Calculated properties

When defect chalcopyrite CdGa2Te4 (I-4) is calculated with DFT (PBEsol), the elastic constant C33 is 47.32 GPa, the elastic constant C44 is 25.33 GPa, the Poisson's ratio (Hill average) is 0.260, the longitudinal speed of sound in a polycrystal is 3.059 km/s, the transverse speed of sound in a polycrystal is 1.742 km/s and the elastic Debye temperature is 182.7 K.

Measurements on unstrained ScS (Fm-3m) find a resistivity of 20 μΩ cm (300 K). Measurements on unstrained ScS (rocksalt, Fm-3m) find an electron–phonon coupling constant of 0.61 (ceramic, by McMillan's formula, specific heat with McMillan formula). We ran r2SCAN meta-GGA on rock-salt scandium monosulphide (Fm-3m) (uniaxial strain ∥ [001]: +1.6%) and found that its resistivity from phonons at 300 K (along c) is 48.29 μΩ cm, its electron-phonon coupling constant λ is 1.075 and its electrons' mean free path at 300 K is 2.253 nm.

Experimentally, BaSe (Fm-3m) at ambient pressure has a volume of 35.94 Å³/atom (diffraction). When B1 barium monoselenide (under 8 GPa pressure) is calculated with MS2, the volume is 31.3 Å³/atom.

In experiments on ZrO2 (P42/nmc), the band gap is 5.8 eV (tetragonal). We ran SCAN on ZrO2 (P42/nmc) and found that its theoretical band gap is 4.59 eV.